Computed values

With LDA, we obtain for hexagonal Ag$_{4}$V$_{3}$ (space group P6/mmm) a density of states within about 0.2 eV of the Fermi level of 0.663 states/eV per atom. With SOGGA, we obtain for hexagonal PtSn a volume of 19.8 Å³/atom. When it is measured, the volume is 19.91 Å³/atom (diffraction). Calculations on rhombohedral Cd$_{4}$HgSTe$_{4}$ (space group R3m) (-0.8% isotropic strain within the (0001) plane) with Stillinger-Weber (force field) yield a lowest optical phonon at the zone centre (negative if imaginary) of 28.96 cm⁻¹. Calculations on trigonal beryllium sulfide (space group P$\bar{3}$m1) with HSE06+D3(BJ) yield a calculated smallest direct gap of 5.778 eV. With r²SCAN, we obtain for HgP2 (space group Pna21) a volume of 23.1 Å³/atom. With HSE, we obtain for orthorhombic Ba$_{2}$O$_{3}$Zn (space group Immm) (remark: without LO-TO splitting) a highest zone-center phonon of 453 cm-1. With HSE, we obtain for CsRbLi4BiSb (space group Pmm2) (at 2 GPa) (remark: without LO-TO splitting) a highest zone-center phonon of 417 cm-1. Calculations on tetragonal Bi$_{2}$GaIn (space group I$\bar{4}$2d) with r²SCAN yield a volume of 35.2 Å³/atom. With PET-OMat-S (machine-learned potential), we obtain for tetragonal Au$_{6}$Hf$_{3}$Pd$_{2}$Sc (space group I4mm) a shear modulus (Hill average) of 54.67 GPa, a Young's modulus (Hill average) of 146.0 GPa, a highest zone-centre vibration of the computed cell of 228.2 cm⁻¹, an energy of mixing from Sc2PdAu3 and Hf2PdAu3 in the P4mm structure of 0.034 meV/atom, a Poisson's ratio (Hill average) of 0.335 and a longitudinal speed of sound in a polycrystal of 3.836 km/s. Calculations on WRuIr2 (space group Amm2) with HSE03+SOC yield a volume of 14.1 Å³/atom. With PBE0, we obtain for rhombohedral CoH$_{6}$La (space group R$\bar{3}$m) a calculated smallest direct gap of 4.144 eV. Calculations on hexagonal SiSrZn (space group P6$_{3}$/mmc) (constrained to the BaZnSi lattice) with GGA-PBEsol yield a lowest optical phonon at the zone centre (negative if imaginary) of 66.67 cm⁻¹. With HSE, we obtain for Mg3ZnO4 (space group P3m1) (-0.75% biaxial strain in the (0001) plane) a calculated band gap of 3.86 eV. Calculations on rhombohedral Ag$_{2}$CdCl$_{6}$Ge (space group R3) with GGA-PBEsol yield a hole mass (harmonic mean over directions) of 1.505 m_e, a shear modulus (Hill average) of 9.20 GPa, a Young's modulus (Hill average) of 25.97 GPa, an elastic constant C11 of 64.63 GPa and an elastic constant C12 of 45.06 GPa. With r²SCAN, we obtain for rhombohedral CaCoHP (space group R$\bar{3}$m) a lowest optical phonon at the zone centre (negative if imaginary) of 99.32 cm⁻¹. With r²SCAN, we obtain for rhombohedral CrNTi$_{2}$ (space group R$\bar{3}$m) (remark: without LO-TO splitting) a highest zone-center phonon of 567 cm-1. Calculations on 2H-CuO$_{2}$Y (space group P6$_{3}$/mmc) (+1.6% [0001] uniaxial strain, lateral dimensions fixed) with r²SCAN (remark: without LO-TO splitting) yield a highest zone-center phonon of 705 cm-1. With PBEsol+D3(BJ), we obtain for orthorhombic Cd$_{2}$MgS$_{2}$Se (space group Imm2) (under 3 GPa) a calculated band gap of 1.75 eV. With HSE, we obtain for tetragonal BaGe$_{2}$Ni$_{2}$O$_{7}$ (space group I4/mmm) (remark: not the ground state) a lowest optical phonon at the zone centre (negative if imaginary) of 29.88 cm⁻¹. Calculations on D03 AlCu$_{3}$ ([111] axis strained uniaxially by +1.5%) with PET-OMat-S (machine-learned potential) yield a volume of 12.5 Å³/atom. Calculations on InGa3TiSb5 (space group R3m) (on the lattice of InGa3AlSb5) with r²SCAN yield a magnetic moment of 0.10 μB/atom. Calculations on tetragonal CdGeSe$_{4}$Zn (space group I$\bar{4}$) ([100] axis strained uniaxially by +1.2%) with r²SCAN yield a volume of 25.7 Å³/atom. Calculations on NaLiTa2S4 (space group P-3m1) with HSE yield a calculated band gap of 1.10 eV. With rev-vdW-DF2, we obtain for AlPbO3 (space group P-31m) (remark: doubtful: it includes the strain energy of another functional's geometry) a formation energy of -2.03 eV/atom. Calculations on cubic Pb$_{5}$Rh$_{4}$Sn$_{3}$ (space group P$\bar{4}$3m) (+2.4% [110] uniaxial strain, lateral dimensions fixed) with SevenNet-l3i5 (machine-learned potential) yield an energy relative to the unstrained cell of 3.932 meV/atom and a uniaxial stress, positive in tension of 2.137 GPa. Calculations on tetragonal AlCuMn (space group P4/nmm) with GGA-PBEsol yield an elastic constant C33 of 194.9 GPa, an elastic constant C44 of 148.3 GPa, a Poisson's ratio (Hill average) of 0.286, a longitudinal speed of sound in a polycrystal of 6.562 km/s, a transverse speed of sound in a polycrystal of 3.591 km/s and an elastic Debye temperature of 525.6 K. Calculations on monoclinic B$_{3}$Ca$_{5}$FO$_{9}$ (space group Cm) (under 6 GPa) with CHGNet 0.3.0 (machine-learned potential) yield a volume of 12.1 Å³/atom. Measurements on B3Ca5FO9 (Cm) at ambient pressure find a volume of 12.59 Å³/atom (diffraction). Calculations on triclinic Hf$_{2}$S$_{3}$Se$_{3}$Ti (space group P1) (under 3 GPa) with rVV10 yield a lowest optical phonon at the zone centre (negative if imaginary) of 57.49 cm⁻¹. With LDA+U, we obtain for rhombohedral FeO$_{6}$Rb$_{2}$Ru (space group R3m) a magnetic moment of 0.32 μB/atom. Calculations on MgZn3O4 (space group P3m1) (+2.25% uniaxial strain along [0001]) with GGA-PBEsol yield an energy relative to the unstrained cell of 2.188 meV/atom and a uniaxial stress, positive in tension of 3.145 GPa. Calculations on tetragonal GeN$_{4}$SnZn$_{2}$ (space group I$\bar{4}$) with PET-OMat-S+D3(BJ) (machine-learned potential) (remark: without LO-TO splitting) yield a highest zone-center phonon of 689 cm-1. Calculations on infinite-layer CaCuO$_{2}$ ([100] axis strained uniaxially by +1%) with HSE yield a volume of 11.8 Å³/atom.